We ran PBEsol on 9R-BaMnO3 in R-3m (remark: not the ground state) and found that its volume per atom is 12.7 A^3/atom. As measured, it has a volume of 12.93 Å³/atom (diffraction).
When CuFe2Sb2O8 in P-1 is calculated with PBE+U, the cell parameter a is 5.371 Å, the lattice parameter b is 5.439 Å and the c is 6.326 Å.